| Compound | Symmetry | System | Method | Remark | Result | measured |
|---|---|---|---|---|---|---|
| monoclinic Li2VO3 | Cc | (010) facet, film 4.2 angstroms in thickness | DFT (r2SCAN) | - | IP 3.43 eV | - |
| elpasolite Rb2KGaF6 | Fm-3m | Na_{K}, 1 of 4 replaced | DFT-PBE | - | lattice constant a 8.885 angstrom; avg. dopant–NN distance (6 neighbors) 2.456 angstrom; ΔV_atom/V_atom -2.951 % | - |
| orthorhombic PtPd2Ni3Si3 | Amm2 | (010) facet, film 10.6 angstroms in thickness | DFT-PBE | - | average nearest-neighbour interatomic distance 2.355 angstrom; geometric slab thickness excluding atomic radii 9.278 angstrom; minimum interatomic distance 2.300 angstrom | - |
| hexagonal MnFe3 | P-6m2 | (11-20) facet, film 4.9 angstroms in thickness | MEAM (force field) | doubtful: the cells may differ in a second way, such as a distortion that only some of them made, so their differences needn't come from the stated change | surface energy per unit area 2.15 J m-2 | - |
| SnBi | I-4m2 | (100) surface, 9.3 Å film | DFT (LDA) | - | surface energy per unit area 0.41 J m-2 | - |
| cubic MnNiAs | F-43m | - | DFT-PBEsol | - | density of states within about 0.2 eV of the Fermi energy 0.277 states/eV per atom; mean Fermi velocity ⟨vF⟩ 6.430 10⁵ m/s; spin polarization near the Fermi level 99.39 %; largest single-site spin moment (m_max) 3.591 μB | - |
| tetragonal PdNiGaAl | P4mm | - | DFT-PBEsol | - | lattice constant a 2.942 angstrom; lattice constant c 6.000 angstrom; density 8.371 g cm⁻³; average nearest-neighbour interatomic distance 2.523 angstrom; minimum interatomic distance 2.488 angstrom | - |
| orthorhombic Mg2Cd2S2TeSe | Cmm2 | - | PBEsol+D3(BJ) | doubtful: it includes the strain energy of another functional's geometry | mixing energy relative to MgCdSSe and MgCdSTe in the Pmm2 structure 5.588 meV per atom | - |
| RuAl2 | I4/mmm | - | DFT (r2SCAN) | - | theoretical E_gap (HOMO-LUMO) 0.000 eV | - |
| monoclinic SiGe3O8 | C2 | - | DFT-PBE | - | me* 0.52 m_e | - |
| monoclinic W3MoSe4Te3S | Pm | - | LDA+SOC | doubtful: it includes the strain energy of another functional's geometry | mixing energy relative to W3MoSe4Te4 and W3MoSe4S4 in the Pm structure 12.90 meV per atom | - |
| trigonal BeZnO2 | P3m1 | (11-20) facet, film 4.5 angstroms in thickness | hybrid DFT (HSE06) | - | theoretical bandgap 4.27 eV | - |
| trigonal TaW2Mo2C5 | P3m1 | - | DFT-PBEsol | - | density of states within about 0.4 eV of the Fermi energy 0.294 states/eV per atom | - |
| tetragonal Sr2VTaO6 | P4/mmm | - | PET-OMat-S (machine-learned potential) | - | V/N 13.0 Å3/atom | - |
| monoclinic Ga3Te2S | C2/m | - | r2SCAN+D3(BJ) | - | me* 0.36 m_e | - |
| Li9Bi2Sb | Immm | - | BLYP | - | formation energy from the elements -0.62 eV/atom | - |
| rhombohedral Ca2F3Cl | R3m | (11-20) facet, film 7.8 angstroms in thickness | WC | doubtful: it includes the strain energy of another functional's geometry | surface energy per unit area 0.59 J m-2 | - |
| orthorhombic GaTeCl | Pnnm | two-dimensional crystal, 2-layer slab | PBE+D3 | - | theoretical minimum direct energy gap 2.378 eV | - |
| tetragonal CoNi2Al3 | P4/mmm | (110) facet, film 8.0 angstroms in thickness | DFT-PBE | - | E_vac − EF 4.76 eV | - |
| rhombohedral Sn4Se7S | R3m | - | DFT-PBE | - | V/N 27.7 Å3/atom | - |
| hexagonal close-packed lutetium | - | (0001) facet, film 10.9 angstroms in thickness | DFT-PBE | - | density of states within about 0.2 eV of the Fermi energy 2.342 states/eV per atom | - |
| trigonal In3GaSe3S | P3m1 | Hg_{Ga}, (0001) biaxial strain ε∥ = -1.6% (ordered-cell indexing), 1 of 4 sublattice sites | PBE+D3 | doubtful: it includes the strain energy of another functional's geometry | substitution energy 1.22 eV | - |
| FeCo2Pt | Pmmm | - | DFT-PBEsol | - | ν (Hill average) 0.311; longitudinal wave velocity of the polycrystalline aggregate 5.365 km/s; polycrystalline transverse sound velocity 2.809 km/s; Debye temperature from elastic constants 409.6 K | - |
| tetragonal CaPd2Ge2 | I4/mmm | (100) facet, film 6.5 angstroms in thickness | DFT-PBE | - | density of states within about 0.2 eV of the Fermi energy 0.539 states/eV per atom | - |
| monoclinic Pb3S2Se | C2/m | - | PET-MAD-S 1.6 (machine-learned potential) | - | G_Hill 25.56 GPa; isotropic Young's modulus in the Voigt–Reuss–Hill (VRH) scheme 66.10 GPa; ν (Hill average) 0.293; longitudinal wave velocity of the polycrystalline aggregate 3.378 km/s; polycrystalline transverse sound velocity 1.828 km/s; Debye temperature from elastic constants 200.8 K | - |
| trigonal GeSi3C3Sn | P3m1 | Vac_{Ge}[0], 32-atom cell, chemical potentials of the pure elements | DFT (LDA) | doubtful: it includes the strain energy of another functional's geometry | ΔEf -0.52 eV | - |
| hexagonal ScAgO2 | P6_3/mmc | Ag_{Sc}[0], 32-atom cell, chemical potentials of the pure elements | DFT-PBE | - | ΔEf 9.55 eV | - |
| AlBNSb | P3m1 | (11-20) surface, 5.1 Å film | DFT-PBEsol | doubtful: the gap is so narrow that the bands may be crossed or inverted | theoretical bandgap 0.12 eV | - |
| WMoS2Se2 | Cm | - | HSE06@PBE | - | theoretical minimum direct energy gap 1.838 eV | WMoS2Se2 (alloy, P63/mmc): optical gap = 1.74 eV (nanostructure, UV-Vis absorbance) |
| rhombohedral InCu3O2 | R-3m | (0001) facet, film 13.1 angstroms in thickness | DFT-PBE | - | average nearest-neighbour interatomic distance 1.958 angstrom; geometric slab thickness excluding atomic radii 10.56 angstrom; minimum interatomic distance 1.840 angstrom | - |
| LaOBiS2 | P4/nmm | sheet, 2 layers | PBE+D3(BJ) | - | average nearest-neighbour interatomic distance 2.515 angstrom; thickness between the outermost atoms 24.83 angstrom; mean interlayer distance 13.91 angstrom | - |
| orthorhombic tantala | Cmmm | Cu_{i}[0], +1.5% biaxial (001) strain, 42-atom supercell, Ta-rich conditions | DFT-PBE | - | ΔEf 2.31 eV | - |